PW91 predicts that 3C-silicon carbide (space group F4̄3m, cubic) (at 5 GPa) has a directionally averaged hole effective mass (harmonic mean) of 0.511 m_0. Experimentally, SiC (3C, F-43m) at ambient pressure has a hole mass of 0.45 m_e.
HSE03 gives PbAs₂O₆ (space group P3̄1m, trigonal) (lattice parameters set to PbSb₂O₆ values) a computed E_gap of 1.63 eV.
HSE06 predicts that half-Heusler LiAlSi (at 7.5 GPa) has a computed lowest direct band-gap energy E_dir of 2.345 eV.
PBEsol predicts that BeCdSSe (space group P3m1, trigonal) (under biaxial strain of -2.4% in the (0001) plane) has a cell length a of 3.707 angstrom, a cell length c of 6.664 angstrom, a density of 4.868 g/cm^3, an avg. NN distance rNN of 2.270 angstrom, a shortest Be–neighbor distance in the first coordination shell of 2.191 angstrom and a longest Be bond length in the first coordination shell of 2.224 angstrom.
HSE06@PBE gives cubic potassium bismuthide a computed E_gap of 0.72 eV.
PBEsol gives EuGe2-type calcium disilicide a ΔHf of -0.41 eV per atom. Measurements on CaSi2 (6-layer polytype, R-3m) find a formation enthalpy of -113.4 kJ/mol (powder, 298 K, Knudsen effusion mass spectrometry and microbalance).
PBEsol predicts that NaNCO (space group R3m, rhombohedral) (under biaxial strain of +0.75% in the (0001) plane) has a computed lowest direct band-gap energy E_dir of 4.557 eV.
GLLB-SC predicts that AlSb (aluminum antimonide) (space group F4̄3m, cubic) (uniaxial strain ∥ [111]: +1.5%) has an average electron effective mass of 0.38 m_0. Experiment gives unstrained AlSb (F-43m) an electron mass of 0.3 m_e (optical).